Computed values

| Formula | Symmetry | System | measured | Method | Remark | Result |
|---|---|---|---|---|---|---|
| Mg2SiO4 | P-3m1 | -2.4% biaxial strain in the (0001) plane | unstrained Mg2SiO4 (Pnma): volume 10.33 Å³/atom (298 K, diffraction) | PBEsol | - | V/N 10.1 A^3/atom |
| MoNb₂Se₆ | C2/m, no. 12 | - | - | rev-vdW-DF2 | doubtful | near-Fermi-level density of states (DOS, window half-width ≈ 0.2 eV) 0.324 states/eV per atom |
| AlPt₅ | Cmmm, no. 65 | - | - | EAM (force field) | without LO-TO splitting | highest phonon wavenumber at q = 0 (without LO–TO splitting) 275 cm⁻¹ |
| Bi₂MgO₆ | P4₂/mnm, no. 136 | uniaxially strained by -1.5% along [110] | unstrained Bi2MgO6 (P42/mnm): a = 4.826, c = 9.719 Å (powder) | r²SCAN | - | a-axis lattice constant 4.804 Å; lattice parameter c 9.839 Å; crystal density 7.874 g cm⁻³; avg. NN distance r_NN 2.075 Å; shortest O nearest-neighbour distance 2.036 Å; d_max from O to its first coordination shell 2.120 Å |
| Ir3Al3Si | R-3m | - | - | r²SCAN | - | theoretical energy gap 0.00 eV |
| TiSe₅ | Cmcm, no. 63 | ε_biax = +2.4% in the (010) plane, all other strains zero | - | optB88-vdW | - | theoretical energy gap 0.00 eV |
| wurtzite ZnPo | - | +3% isotropic strain within the (0001) plane | - | PBEsol | - | energy relative to the unstrained structure 13.83 meV/atom; direction-averaged in-plane stress σ_ip (positive for tension) 2.286 GPa |
| SnZnS2 | P-3m1 | - | - | PBEsol | - | lowest q = 0 optical phonon frequency ν_opt (minus sign if imaginary) -50.73 cm⁻¹ |
| NaKRbAs | P6₃mc, no. 186 | - | - | SOGGA | - | incompressibility 16 GPa |
| Ti₃ScP₂ | I4mm, no. 107 | - | - | MS-PBEl | - | formation enthalpy -1.08 eV atom⁻¹ |
| Al₄NP₂Sb | Amm2, no. 38 | - | - | PET-OMat-S (machine-learned potential) | - | formation enthalpy -0.38 eV atom⁻¹ |
| Fe5Pt3 | I-4m2 | at 6 GPa | - | MS1 | - | near-Fermi-level density of states (DOS, window half-width ≈ 0.2 eV) 0.679 states/eV per atom; spin polarization ratio near the Fermi energy -58.15 %; largest local spin magnetic moment μ_spin 3.089 Bohr magnetons |
| FeZrMgGe₂ | C2/m, no. 12 | - | - | PBEsol | - | formation enthalpy -0.44 eV atom⁻¹ |
| Co₈W₃Ti | P-4m2, no. 115 | - | - | SevenNet-l3i5 (machine-learned potential) | - | lowest q = 0 optical phonon frequency ν_opt (minus sign if imaginary) -30.64 cm⁻¹ |
| ZnAu₄Hf | C2/m, no. 12 | - | - | LDA | - | near-Fermi-level density of states (DOS, window half-width ≈ 0.2 eV) 0.307 states/eV per atom |
| Cu2ZnSnS4 | I-42m | - | Cu2ZnSnS4 (I-4): volume 20.02 Å³/atom (293 K, diffraction) | r²SCAN | - | V/N 19.8 A^3/atom |